First-principles data

- BaCaAg2As2 (P-3m1), [11-20] axis strained uniaxially by -0.75%: DFT (PBEsol) volume 24.0 Å³/atom
- Mo2VSi2 (P4/mbm), +2.4% biaxial strain parallel to (001): r2SCAN meta-GGA volume 14.2 Å³/atom
- Hf3GaC (Pm-3m): TPSS volume 17.3 Å³/atom
- In5GaSe6 (Cm), -1% biaxial strain parallel to (001): r2SCAN+D3(BJ) volume 28.3 Å³/atom
- carbon dioxide (P4_2/mnm), at 2 GPa: r2SCAN+rVV10 volume 11.9 Å³/atom [experimental value: CO2 (Pa-3) at ambient pressure: volume = 14.82 Å³/atom (150 K, diffraction)]
- rock-salt silicon carbide: PET-OMAD-S (machine-learned potential) volume 8.2 Å³/atom [experimental value: SiC (R3m): volume = 10.33 Å³/atom (diffraction)]
- TiNi2Al (P4/mmm): DFT-LDA volume 12.2 Å³/atom
- YCrFeCoC (Pmmm), -1.5% biaxial strain parallel to (001): DFT (PBEsol) volume 11.7 Å³/atom
- C6FI2N3O6 (C2): HSE06+D3 volume 17.1 Å³/atom
- Cd2SnSe3S (P1): HSE06 hybrid DFT volume 28.5 Å³/atom
- scheelite-type barium molybdate (I4_1/a), [100] axis strained uniaxially by +1.5%: PET-MAD-S 1.6 (machine-learned potential) volume 16.8 Å³/atom [experimental value: unstrained BaMoO4 (I41/a): volume = 16.67 Å³/atom (298 K, diffraction)]
- ZrTa2Al4 (I4/mmm): AM05 volume 17.2 Å³/atom
- ordered Mg0.5Zn0.5S (P3m1): MACE-MPA-0+D3(BJ) (machine-learned potential) volume 20.9 Å³/atom
- ordered InTe0.5Se0.5 (P-6m2), P-6m2 site ordering, fraction of unlike pairs = 0%: HSE06+D3 volume 33.1 Å³/atom
- YCoGe2 (Cmcm): r2SCAN meta-GGA volume 17.5 Å³/atom
- C6H16Cu2N2O12 (P-1), at 0.5 GPa: r2SCAN+D3(BJ) volume 8.6 Å³/atom [experimental value: C6H16Cu2N2O12 (P-1) at ambient pressure: volume = 9.22 Å³/atom (293 K, diffraction)]
- HfMoS2Te2 (P-6m2): rev-vdW-DF2 volume 23.3 Å³/atom
- CsH3Cu2S2O10 (C2/m): DFT (PBEsol) volume 12.6 Å³/atom
- copper (Fm-3m): GFN1-xTB (tight binding) volume 14.0 Å³/atom [experimental value: volume = 11.60 Å³/atom (diffraction)]
- In2AlN2As (Cm): PET-MAD-S 1.6 (machine-learned potential) volume 16.8 Å³/atom
- LaPtPb2Si (I4mm), [110] axis strained uniaxially by -1.2%: PET-OMAD-S (machine-learned potential) volume 24.1 Å³/atom
- Cd4S2SeTe (P-4m2): PET-OMAD-S (machine-learned potential) volume 27.8 Å³/atom
- Ir8Li3CuGe4 (I4/mmm): r2SCAN+SOC volume 13.1 Å³/atom
- bismuth monosulfide (P-3m1): r2SCAN+D3(BJ) volume 27.6 Å³/atom